{"formula": "In2Ga3NAs4", "sg": "R3m", "xc": "r²SCAN", "formation energy from the elements [eV per atom]": -0.3}
{"formula": "SnGeS4", "sg": "Cmmm", "xc": "GGA-PBEsol", "remark": "without LO-TO splitting", "ω_max(Γ) [1/cm]": 363}
{"formula": "GaCl (gallium chloride)", "sg": "C2/m", "xc": "r2SCAN+D3(BJ)", "remark": "without LO-TO splitting", "ω_max(Γ) [1/cm]": 321}
{"formula": "Sc-Ti-Al compound Sc2TiAl", "sg": "Fm-3m", "xc": "PET-OMat-S (machine-learned potential)", "incompressibility [GPa]": 72}
{"formula": "ZnAl2SnN4 (zinc aluminum tin nitride)", "sg": "I-4", "xc": "GGA-PBEsol", "lowest zone-center optical phonon frequency (negative if imaginary) [1/cm]": 166.9, "average high-frequency dielectric constant": 5.833, "n∞ (orientational average)": 2.415}
{"formula": "Li-Mg-La-Pd compound LiMgLaPd2", "sg": "I-4m2", "case": "ε_[100] = -0.8%, uniaxial", "xc": "HSE06", "atomic volume [Å³ per atom]": 21}
{"formula": "TaNb2HfN4 (tantalum niobium hafnium nitride)", "sg": "Pmm2", "case": "keeping the TaNb2VN4 lattice", "xc": "r²SCAN", "EPC constant λ": 0.252, "electronic mean free path at T = 300 K [nm]": 8.104}
{"formula": "Ca2Au2PSb", "sg": "P3m1", "case": "2 GPa", "xc": "r²SCAN", "relative change in volume ΔV/V0 [%]": -3.397}
{"formula": "wolframite-type ScNbO4", "sg": "P2/c", "xc": "r2SCAN+D3(BJ)", "ε(0)": 25}
{"formula": "anti-B-sesquioxide-type Mg3N2", "sg": "C2/m", "xc": "GGA-PBEsol", "remark": "without LO-TO splitting", "ω_max(Γ) [1/cm]": 663}
{"formula": "CsNaIn2Br4 (cesium sodium indium bromide)", "sg": "P2/m", "xc": "DD-PBE0", "calculated E_gap [eV]": 3.5}
{"formula": "Ti-W-Cu compound TiWCu", "sg": "P4/nmm", "xc": "PET-OMat-S (machine-learned potential)", "Hill-averaged shear modulus GH [GPa]": 79.83, "aggregate Young's modulus Y (VRH) [GPa]": 208.2, "C11 [GPa]": 266.2, "C12 [GPa]": 153.2, "C13 [GPa]": 116.8, "C33 [GPa]": 286.3}
{"formula": "CaMg5Bi4", "sg": "P-3m1", "xc": "HSEsol", "calculated minimum direct band gap [eV]": 0.600}
{"formula": "In3NAs2", "sg": "I-4m2", "xc": "MS0", "formation energy from the elements [eV per atom]": 0.0}
{"formula": "PdNb2Te6", "sg": "C2/m", "xc": "r2SCAN+SOC", "remark": "doubtful: it includes the strain energy of another functional's geometry", "formation energy from the elements [eV per atom]": -0.5}
{"formula": "Ti-Pt-Al compound Ti2PtAl5", "sg": "Cmmm", "xc": "r²SCAN", "room-temperature resistivity [μΩ-cm]": 15}
{"formula": "InAl2P2N", "sg": "Imm2", "xc": "PBE0-1/3", "calculated minimum direct band gap [eV]": 3.030}
{"formula": "ordered AlP0.2As0.8", "sg": "I-4m2", "xc": "PET-OMAD-S (machine-learned potential)", "C44 [GPa]": 48.73, "Poisson's ratio νH in the Hill approximation": 0.276, "Vickers hardness (empirical model) [GPa]": 5.596, "polycrystalline longitudinal elastic wave velocity vl [km/s]": 5.885, "S-wave velocity of the polycrystalline material [km/s]": 3.275, "θD^el [K]": 385.3}
{"formula": "Sr-Cu-Ag compound SrCu4Ag", "sg": "R3m", "xc": "r2SCAN+SOC", "remark": "doubtful", "mixing enthalpy with respect to F-43m SrAg5 and F-43m SrCu5 [meV per atom]": 18.15}
{"formula": "Fe-Au compound FeAu5", "sg": "Cmmm", "case": "keeping the PdAu5 lattice", "xc": "WC", "magnetic moment per atom [μ_B/atom]": 0.5}
{"formula": "GaAs (gallium arsenide)", "sg": "Cmc2_1", "xc": "r2SCAN+D3(BJ)-ATM", "atomic volume [Å³ per atom]": 22, "expt.": "GaAs (F-43m): volume 22.59 Å³/atom (diffraction)"}
{"formula": "SiH4", "sg": "I-43m", "xc": "HSE06+D3", "remark": "doubtful: two programs disagree under rev-vdW-DF2", "unit cell dimension a [Å]": 5.202}
{"formula": "Ta-Cu-Ag-Al compound Ta4CuAg3Al4", "sg": "P2/m", "xc": "EAM (force field)", "remark": "doubtful: it relaxed to a cell whose proportions differ from the given one's by over 8%", "highest Γ-point phonon frequency of the simulation cell [1/cm]": 422.2, "mixing enthalpy with respect to Imma TaCuAl and Imma TaAgAl [meV per atom]": 6.083}
{"formula": "Ca-Zn-Ag compound Ca3ZnAg2", "sg": "P4/mmm", "xc": "MS2", "formation energy from the elements [eV per atom]": -0.2}
{"formula": "ScPdGe (scandium palladium germanide)", "sg": "P-62m", "xc": "r²SCAN", "calculated E_gap [eV]": 0.0, "expt.": "band gap 0 eV (a metal, no gap)"}
{"formula": "La3PS2", "sg": "Immm", "xc": "r²SCAN", "density of electronic states g(E) within roughly 0.2 eV on either side of the Fermi level [states/eV per atom]": 0.425, "Hill-averaged shear modulus GH [GPa]": 45.91, "aggregate Young's modulus Y (VRH) [GPa]": 115.8, "Poisson's ratio νH in the Hill approximation": 0.262, "polycrystalline longitudinal elastic wave velocity vl [km/s]": 5.141, "S-wave velocity of the polycrystalline material [km/s]": 2.921}
{"formula": "Sn3Se4Te2", "sg": "C2/m", "xc": "HSE06+D3(BJ)", "remark": "doubtful: it includes the strain energy of another functional's geometry", "formation energy from the elements [eV per atom]": -0.2}
{"formula": "Si3C", "sg": "Imm2", "case": "biaxial ε∥ = -4.5%, (001) plane", "xc": "GGA-PBEsol", "density of electronic states g(E) within roughly 0.2 eV on either side of the Fermi level [states/eV per atom]": 0.324, "strain energy Es [meV per atom]": 33.71, "average in-plane stress (tensile positive) [GPa]": -6.259}
{"formula": "Cd2Zn3S2Se3", "sg": "Imm2", "xc": "HSE06", "calculated minimum direct band gap [eV]": 2.020}
{"formula": "PNO2Br6", "sg": "C2/m", "xc": "optB88-vdW", "atomic volume [Å³ per atom]": 23}
{"formula": "Sc-Ag-Al compound ScAg4Al", "sg": "F-43m", "xc": "HSE06", "incompressibility [GPa]": 93}
{"formula": "Cd2Zn4Se4STe", "sg": "P1", "xc": "GGA-PBEsol", "hole effective mass (harmonic mean over directions) [m0]": 0.238, "Hill-averaged shear modulus GH [GPa]": 22.49, "aggregate Young's modulus Y (VRH) [GPa]": 59.86, "Poisson's ratio νH in the Hill approximation": 0.331, "polycrystalline longitudinal elastic wave velocity vl [km/s]": 4.045}